{"formula": "MgMn2O4", "sg": "I41/a", "case": "N substituting for O, 12.5% N", "xc": "vdW-DF", "remark": "not the ground state; doubtful: the cell's symmetry or starting geometry may have kept it from a lower structure", "calculated maximum gap around the Fermi energy [eV]": 0.425, "calculated HOMO-LUMO gap [eV]": 0.000}
{"formula": "monoclinic Cd6SSe5", "sg": "Cm", "case": "neutral Se vacancy (site 5 of 5), 24-atom host supercell", "xc": "DFT (LDA)", "calculated maximum gap around the Fermi energy [eV]": 0.953, "calculated HOMO-LUMO gap [eV]": 0.953}
{"formula": "tetragonal SrPb2Ti3O9", "sg": "P4mm", "xc": "DFT-PBE", "calculated maximum gap around the Fermi energy [eV]": 1.623, "calculated HOMO-LUMO gap [eV]": 1.623}
{"formula": "W4S3Se5", "sg": "P3m1", "case": "Ta substituting for W (site 4 of 4), 1 in 12", "xc": "DFT-PBEsol", "calculated maximum gap around the Fermi energy [eV]": 0.588, "calculated HOMO-LUMO gap [eV]": 0.000}
{"formula": "SiGe5N8", "sg": "Pm", "case": "neutral N vacancy (site 4 of 8), 28-atom cell", "xc": "PBE+D3(BJ)", "remark": "doubtful: the moment doesn't fit the electron count, so bands are partly filled on this k-mesh", "calculated maximum gap around the Fermi energy [eV]": 0.253, "calculated HOMO-LUMO gap [eV]": 0.000}
{"formula": "orthorhombic In4P3As", "sg": "Amm2", "xc": "PBE0@PBE", "calculated maximum gap around the Fermi energy [eV]": 1.683, "calculated HOMO-LUMO gap [eV]": 1.683}
{"formula": "rhombohedral LiAsF6", "sg": "R-3", "case": "Sb replacing As, 1/4 substitution", "xc": "DFT-PBEsol", "calculated maximum gap around the Fermi energy [eV]": 5.061, "calculated HOMO-LUMO gap [eV]": 5.061}
{"formula": "beta-InSe", "sg": "P63/mmc", "case": "As substituting for Se, 1 in 16", "experimental value": "InSe (P63/mmc): band gap 1.34 eV (as the energy of the lowest free exciton, at 17 K, by optical absorption, on a single crystal)", "xc": "r2SCAN+D3(BJ)", "calculated maximum gap around the Fermi energy [eV]": 0.530, "calculated HOMO-LUMO gap [eV]": 0.000}
{"formula": "triclinic SnGeBi4Te8", "sg": "P-1", "case": "Sb replacing Te (site 2 of 4), 1/16 substitution", "xc": "vdW-DF-C09", "calculated maximum gap around the Fermi energy [eV]": 0.344, "calculated HOMO-LUMO gap [eV]": 0.000}
{"formula": "Na2MgSiO4", "sg": "Pc", "case": "neutral Mg interstitial, 32-atom cell", "xc": "DFT-PBE", "calculated maximum gap around the Fermi energy [eV]": 2.904, "calculated HOMO-LUMO gap [eV]": 0.717}
{"formula": "rhombohedral B2NP", "sg": "R3m", "xc": "DFT-PBE", "calculated maximum gap around the Fermi energy [eV]": 0.278, "calculated HOMO-LUMO gap [eV]": 0.278}
{"formula": "rhombohedral AgHF2", "sg": "R-3m", "xc": "DFT-PBEsol", "calculated maximum gap around the Fermi energy [eV]": 1.455, "calculated HOMO-LUMO gap [eV]": 1.455}